Computed values

MgNiN [No. 123] | r²SCAN | volume: 11.5 Å³/atom
LaPtGe₂ [No. 63] | PET-OMAD-S (machine-learned potential) | volume: 20.7 Å³/atom
BaPtGe [P213] | PET-OMAD-S (machine-learned potential) | volume: 25.5 Å³/atom; vs expt.: volume 25.59 Å³/atom (diffraction)
Ti₃Rh₄In [No. 12] | GGA-PBEsol | volume: 15.1 Å³/atom